At the PBEsol level, the (110) Zr2CoNiSb2 surface in #122 (8.5 Å thick layer) shows a surface energy of 1.52 J/m2.

At the r2SCAN level, chlorine substituting for oxygen (site 1 of 3) in triclinic Sr2MgMoO6 (1 of 24 replaced) shows a highest spin magnetic moment among all atomic sites of 0.475 Bohr magnetons.

According to r2SCAN-L, SrRh4P3 in #123 has a near-Fermi-level density of states (DOS, window half-width ≈ 0.4 eV) of 0.389 states/eV per atom.

According to HSE06, the (11-20) HfTi2C2 surface in #166 (9.4 Å thick layer) has a near-Fermi-level density of states (DOS, window half-width ≈ 0.2 eV) of 0.429 states/eV per atom.

According to HSE06, the (11-20) surface of Zr2TaMoC4 in R3m (6.4 Å film) has a calculated VBM–CBM gap of 0.00 eV.

At the HSE06 level, copper substituting for vanadium in orthorhombic V2O5 in #59 (1 of 8 replaced) shows a calculated E_LUMO − E_HOMO of 1.783 eV, a net spin magnetization integrated over the cell of 2 Bohr magnetons and a highest spin magnetic moment among all atomic sites of 1.324 Bohr magnetons.

According to r2SCAN, the (10-10) PtB surface in #164 (13.3 Å thick layer) has a near-Fermi-level density of states (DOS, window half-width ≈ 0.2 eV) of 0.208 states/eV per atom.

According to r2SCAN, a (10-10)-oriented film of MgPd3Cu2 (film thickness ~7 Å, {211}-oriented with respect to the parent cubic axes) (remark: doubtful) has a work function of 4.63 eV.

According to MACE-MPA-0 (machine-learned potential), NaBTiO4 in I-4 has an elastic constant C44 of 27.64 GPa, a Poisson's ratio ν_H in the Hill approximation of 0.246, a longitudinal acoustic velocity (polycrystalline average) of 6.163 km s⁻¹, a v_t (polycrystal) of 3.577 km s⁻¹ and a θ_D^el of 500.9 K.

According to PBEsol, Fe25Ir2 in #160 (well-separated dopants) (remark: doubtful) has a near-Fermi-level density of states (DOS, window half-width ≈ 0.4 eV) of 1.439 states/eV per atom, a spin polarisation near the Fermi level of 1.10 %, a net spin magnetization integrated over the cell of 0.210 Bohr magnetons and a highest spin magnetic moment among all atomic sites of 1.153 Bohr magnetons.

According to r2SCAN, the (101) IrNi5Zn4 surface in #123 (7.8 Å thick layer) has a mean nearest-neighbor separation of 2.410 angstrom, a z_max − z_min of the slab's atomic positions of 7.343 angstrom and a min. internuclear distance of 2.259 angstrom.

At the r2SCAN level, MnAl6 in Cmcm shows a unit-cell parameter a of 7.472 angstrom, a cell length b of 6.396 angstrom and a unit cell dimension c of 8.759 angstrom. When MnAl6 (Cmcm) is measured, a = 7.552, b = 6.498, c = 8.87 Å (on the paper's own axes).